DFT results

| crystal | symmetry | case | method | remark | result | experimental value |
|---|---|---|---|---|---|---|
| galena (PbS) | Fm-3m | - | PBEsol | - | calculated band gap Eg 0.19 eV | band gap 0.41 eV (bulk) |
| silver plumbite | C2/c | -1.5% equibiaxial strain in (001) | PBE | - | V/N 18.4 Å^3/atom | unstrained Ag2PbO2 (C2/c): volume 17.34 Å³/atom (diffraction) |
| TaNb2WO8 | P-1 | -3% axial strain in the [010] direction | r²SCAN | - | N(E) within ~0.4 eV of EF 0.387 states/eV per atom; strain energy 11.32 meV per atom; uniaxial stress (tension positive) -11.14 GPa | - |
| Ni2InSb | Fm-3m | - | SCAN | - | V/N 15.7 Å^3/atom | - |
| Ga2SeS | P-6m2 | -2% uniaxial strain along [1-100] | revPBE+D3(BJ) | - | harmonic average of the effective mass of holes over crystal directions 0.336 m0 | - |
| NbZrGe2Si8 | Amm2 | - | PW91 | doubtful: it includes the strain energy of another functional's geometry | formation enthalpy 0.05 eV per atom | - |
| TaSi2C2Sn | P3m1 | - | PET-OMat-S (machine-learned potential) | - | compression modulus 159 GPa | - |
| Ge3Si3N8 | Cc | at 10 GPa | r2SCAN+D3(BJ) | - | CBM effective mass 0.42 m0 | - |
| WRuO4 | P-6m2 | - | HSE06 | - | largest atomic spin magnetic moment 1.086 μ_B | - |
| PbGe | I-4m2 | - | PBE | - | N(E) within ~0.2 eV of EF 0.540 states/eV per atom; ⟨vF⟩ 11.30 10⁵ m/s | - |
| beryllium dibromide | Ibam | - | PBE+D3(BJ) | doubtful: the result may have an error that comes from the set-up or the analysis | CBM effective mass 0.42 m0 | - |
| Al2TaVO8 | Cm | - | PBEsol | - | harmonic average of the effective mass of holes over crystal directions 3.203 m0 | - |
| anhydrous cadmium sulfate | Cmcm | - | HSE06 | - | calculated direct gap Eg,dir 5.426 eV | - |
| ZrWO5 | I4mm | pressure: 10 GPa | vdW-DF-cx | - | calculated direct gap Eg,dir 1.552 eV | - |
| PbZnSe2 | P3m1 | - | LDA | - | formation enthalpy -0.42 eV per atom | - |
| rutile titanium(IV) oxide | P4_2/mnm | - | PBE | - | energy difference ΔE with respect to the P3121 phase -22.50 meV per atom | - |
| AlScInN3 | C2/m | C2-ordered, unlike-pair fraction 57% | PBEsol | - | V/N 10.7 Å^3/atom | - |
| Nb4BPTe2 | P-3m1 | - | r²SCAN | - | N(E) within ~0.2 eV of EF 0.551 states/eV per atom | - |
| Nd2Co3Si5 | Ibam | - | PBE | - | V/N 15.7 Å^3/atom | - |
| TaWMo2Si8 | Pmmm | +0.75% equibiaxial strain in (100) | r²SCAN | - | maximum first-shell Si–neighbour separation r_max 2.687 Å; out-of-plane strain normal to (100) -0.536 % | - |
| ZrSn3S6Te2 | Cm | - | PET-OMAD-S (machine-learned potential) | - | compression modulus 34 GPa | - |
| YSc2N3 | I4/mmm | +2.4% equibiaxial strain in (001) | HSEsol | - | calculated direct gap Eg,dir 1.347 eV | - |
| C7Si | P3m1 | - | PBEsol | - | V/N 6.8 Å^3/atom | - |
| SnGeSi14 | P-42m | - | PBE | without LO-TO splitting | top zone-centre optical mode 483 cm^-1 | - |
| CdZnSn2O6 | R3 | +2.25% axial strain in the [0001] direction | PBE+D3(BJ) | - | CBM effective mass 0.18 m0 | - |
| SbB2N3 | P6_3/mcm | - | LDA | - | lowest zone-center optical phonon frequency (negative if imaginary) -134.8 cm^-1 | - |
| Cu6ZnBi | Pmm2 | -1% equibiaxial strain in (010) | PBE | - | N(E) within ~0.2 eV of EF 0.303 states/eV per atom; strain energy 0.584 meV per atom; ⟨σ∥⟩ (tension positive) -0.611 GPa | - |
| CdZn3S3Se | R3m | +2% equibiaxial strain in (0001) | PBEsol+D3(BJ) | - | calculated direct gap Eg,dir 1.232 eV | - |
| SbVSe4 | - | sheet, +1.6% uniaxial strain in its plane, at right angles to a shortest lattice vector, other dimensions held | PBE | - | magnetization M 0.12 μB per atom | - |
| Li4Fe3CoS8 | R-3m | - | PBEsol | - | calculated band gap Eg 0.00 eV | - |
| MnNiGa2 | Fm-3m | - | LDA | - | ρ 9.110 g/cm^3; nearest-neighbor distance averaged over all atoms 2.465 Å; a 5.693 Å; average of the 8 shortest interatomic distances from the Ni site 2.465 Å | a = 5.84 Å (cubic austenite) |
| InGa2ScN4 | P-42m | +1% axial strain in the [100] direction | GFN1-xTB (tight binding) | - | strain energy 0.292 meV per atom; uniaxial stress (tension positive) 0.792 GPa | - |